Simulation summary

Formula	Space group	Method	Remark	Volume [Å³/atom]	lab value
CoSb2O6	P42/mnm	r2SCANh	-	11.2	volume = 11.14 Å³/atom (diffraction)
rock-salt hafnium nitride	-	optB86b-vdW	-	11.6	volume = 11.53 Å³/atom (diffraction)
theta-Fe4Al13	C2/m	r2SCAN+D3	-	13.9	-
orthorhombic BaTm₂CuO₅	Pnma	DFT-HSE06	-	13.2	volume = 13.28 Å³/atom (diffraction)
cubic magnesium sulfide	F4̄3m	BEEF-vdW	-	23.3	MgS (Fm-3m): volume = 17.61 Å³/atom (diffraction)
CdI2-type zirconium diselenide	-	MS2	-	26.7	-
monoclinic Tl₂TeI₆	P2₁/c	BLYP	it relaxed far from the starting structure	58.9	volume = 40.12 Å³/atom (diffraction)
inverse spinel magnesium ferrite	Imma	B3LYP	-	10.7	MgFe2O4 (P4122): volume = 9.98 Å³/atom (diffraction)
Ba3Sr2Ti5O15	C2/m	revPBE+D3	-	12.4	-
PdPb2	I4/mcm	RPBE	-	25.3	volume = 22.95 Å³/atom (diffraction)
LaV2Al20	Fd-3m	HSEsol	-	16.4	volume = 16.99 Å³/atom (diffraction)
cubic perovskite potassium cobalt fluoride	-	rVV10	-	13.7	volume = 13.49 Å³/atom (diffraction)
hafnium tin carbide MAX phase	-	r2SCAN0	-	17.2	-
monazite lanthanum phosphate	-	vdW-DF-cx	-	12.7	volume = 12.74 Å³/atom (diffraction)
orthorhombic CsSmCdSe₃	Cmcm	vdW-DF3-opt2	-	31.5	volume = 31.66 Å³/atom (153 K, diffraction)
rhombohedral LiCa₃OsO₆	R3̄c	r2SCAN+D4	-	12.0	volume = 12.17 Å³/atom (290 K, diffraction)
hexagonal Y₅Si₃	P6₃/mcm	DFT-PBE	-	24.7	-
Rb2TeI6	Fm-3m	DFT-r2SCAN	-	45.4	-
antiferroelectric potassium cyanide	-	PET-OMATPES (a learned potential that was trained on r2SCAN), at its own relaxed structure and not DFT's	-	22.6	-
orthorhombic Th₂Se₅	Pbcn	rVV10	-	25.6	volume = 24.07 Å³/atom (diffraction)
rock-salt SrTe	Fm-3m	r2SCAN+rVV10, at 300 K with vibrations	-	37.5	-
ThSi2-type uranium disilicide	-	rVV10	-	18.4	volume = 18.14 Å³/atom (diffraction)
tetragonal LaAgSb₂	P4/nmm	PBE0	-	26.6	-
cubic GaV₄S₈	F4̄3m	revPBE+D3	-	16.3	volume = 17.34 Å³/atom (diffraction)
cubic BaZrO3	Pm-3m	DFT-r2SCAN	-	14.9	volume = 14.73 Å³/atom (diffraction)
alpha-Bi₂O₂(SeO₃)	-	DFT-PBEsol	-	15.9	volume = 15.91 Å³/atom (293 K, diffraction)
hexagonal PrNi₅	P6/mmm	DFT-PBEsol	-	13.6	volume = 14.17 Å³/atom (diffraction)
orthorhombic Ba₃GeS₅	Pnma	HSEsol	-	26.8	volume = 27.49 Å³/atom (296 K, diffraction)
cubic Fe₂MnSi	Fm3̄m	r2SCAN+D3	-	10.7	volume = 10.92 Å³/atom (diffraction)
rhombohedral chromia	R3̄c	vdW-DF-cx	-	9.4	volume = 9.62 Å³/atom (diffraction)
hexagonal phosphorus pentoxide	R3c	r2SCAN+D4	-	13.8	volume = 14.48 Å³/atom (diffraction)
KAg2SbS3	P-1	PBE+D3	-	23.9	volume = 24.70 Å³/atom (293 K, diffraction)